Computed values

rhombohedral Bi2Te3 [R-3m] by r²SCAN+rVV10 -> calculated band gap of a free layer 1.30 eV
BaPdPtSb2 [No. 139] by r²SCAN -> density 9.18 g/cm³, energy above competing phases -4 meV/atom, cohesive energy 4.26 eV/atom, states at Fermi level 0.37 per eV per atom
AsMg3Sb [No. 12] by HSE06+D3 -> net magnetic moment 0.00 μB per atom
Re4CoOs3 [Amm2] by r²SCAN -> density 20.54 g/cm³, cohesive energy 7.46 eV/atom, states at Fermi level 0.65 per eV per atom
Ag3F2 [No. 12] by r²SCAN -> net magnetic moment 0.00 μB per atom
DyIO [No. 129] by GGA-PBE -> volume 26.9 Å³ per atom
CdCs2EuSb2 [No. 26] by r²SCAN+rVV10 -> calculated band gap 0.00 eV
Mg2ZnAs2 [Cmc21] by GGA-PBE -> net magnetic moment 0.00 μB per atom
As2Be4Mn2Te3 [No. 119] by HSE -> calculated band gap 1.07 eV
BaC2 [No. 15] by HSE -> calculated band gap 3.15 eV
Tb2CuAuZn2 [Pmc21] by GGA-PBE -> bulk modulus 80 GPa
Y3Ni2Ge3Si [P-62m] by r²SCAN -> formation energy -0.83 eV per atom
MnO4W [No. 216] by r²SCAN+U -> density 3.01 g/cm³ [experimental value: MnO4W (P2/c): density = 7.2 g/cm³]
CrN [No. 194], spin polarization neglected by GGA-PBE -> volume 8.1 Å³ per atom [experimental value: CrN (Fm-3m): volume = 8.92 Å³/atom (diffraction)]
Pt8In2As [P4/mmm] by r²SCAN -> shear modulus 67 GPa, Young's modulus 183 GPa
I6LiMnTi [No. 149] by r²SCAN+U+rVV10 -> volume 32.1 Å³ per atom
BaFe3O6 [No. 12] by r²SCAN+U -> largest atomic moment 3.94 μB, magnetisation 0.00 T, lead of parallel spins over the best other order -8 meV per magnetic atom
Ba2BiInO6 [No. 225] by HSE -> calculated least direct gap 0.89 eV
I6TiV2 [No. 162] by r²SCAN+U+rVV10 -> largest atomic moment 2.69 μB, magnetisation 0.00 T, lead of parallel spins over the best other order -11 meV per magnetic atom
β-NaO3V [No. 62] by r²SCAN -> volume 14.5 Å³ per atom [experimental value: volume = 13.85 Å³/atom (diffraction)]
ZrNb3 [P4/nmm] by r²SCAN -> formation energy 0.04 eV per atom
GaLi3Rh4 [No. 229] by r²SCAN -> volume 12.5 Å³ per atom
MgSe4Y2 spinel by r²SCAN+rVV10 -> mass that the first step gives off as Se 5.3 %
H3NaSi [No. 62] by r²SCAN -> formation energy -0.09 eV per atom
KAuTe2 [P2/c] by HSEsol -> net magnetic moment 0.00 μB per atom
InPd4 [No. 87] by r²SCAN -> volume 15.7 Å³ per atom
CaSiB2O6 [C2/c] by GGA-PBE -> formation energy -2.55 eV per atom
I2N2NbY [No. 11] by r²SCAN+D4 -> net magnetic moment 0.00 μB per atom
C11I2La8N22 [No. 12] by r²SCAN+rVV10 -> volume 16.8 Å³ per atom
rhombohedral Nb2O6Pb [No. 160] by HSE -> net magnetic moment 0.00 μB per atom
AlLiS2 [No. 33] by PBE0 -> calculated least direct gap 6.10 eV, density 2.05 g/cm³
BeO4S [No. 82] by r²SCAN -> net magnetic moment 0.00 μB per atom